Computed values

InAlPAs (Pmm2) by HSE06@PBE → theoretical smallest direct gap 1.766 eV
Cs3AuGe4 (Pmmn), uniaxially strained by -1.5% along [010], zero transverse strain by DFT-LDA → theoretical smallest direct gap 1.033 eV
ordered Cd0.75Mg0.25S0.5Te0.5 (R3m) by HSE06 hybrid DFT → theoretical smallest direct gap 0.996 eV, reciprocal of the direction-averaged inverse hole effective mass 0.335 m_0
Mg2TiO4 (Imma), -2.4% (010) biaxial strain by r2SCAN meta-GGA → theoretical smallest direct gap 3.717 eV
Rb2HgSe2 (C2/m), constrained to the Cs2HgSe2 lattice by evGW0@r2SCAN → theoretical smallest direct gap 3.474 eV
CoAu3C6N6 (P-31m) by RS-DDH → theoretical smallest direct gap 5.111 eV
Ag2MgC2O6 (R-3), on the lattice of Na2MgC2O6 by rSCAN → theoretical smallest direct gap 2.219 eV
Ba5SnS6 (C2/m), -1.5% biaxial strain in the (100) plane by r2SCAN meta-GGA → theoretical smallest direct gap 2.322 eV
ordered In0.5Ga0.25Al0.25N (Amm2), uniaxially strained by -0.5% along [100] by B3PW91 → theoretical smallest direct gap 2.183 eV, median of the energy distribution of optical transitions 8.137 eV
β-WO3 (Pbcn), at a pressure of 8 GPa by r2SCANh → theoretical smallest direct gap 2.801 eV [lab value: WO3 (P21/c) at ambient pressure: smallest direct gap = 3.5 eV (direct optical gap, photoelectrochemical)]
CdTiTeO6 (P-31c) by DD-RSH-CAM → theoretical smallest direct gap 5.512 eV
SrAu2Se2 (C2/c) by r2SCAN meta-GGA → theoretical smallest direct gap 0.941 eV
rock-salt LaN (Fm-3m) by r2SCAN meta-GGA → theoretical smallest direct gap 0.206 eV
Rb4HfTe4 (I-42m) by DFT (PBEsol) → theoretical smallest direct gap 2.183 eV
epsilon-InSe (P-6m2) by HSE06+D3 → theoretical smallest direct gap 1.220 eV [lab value: band gap = 1.31 eV (4 K, near-band-edge photoluminescence peak)]
Ga6PAs5 (Cm), -2% (010) biaxial strain by HSE06@PBE → theoretical smallest direct gap 1.558 eV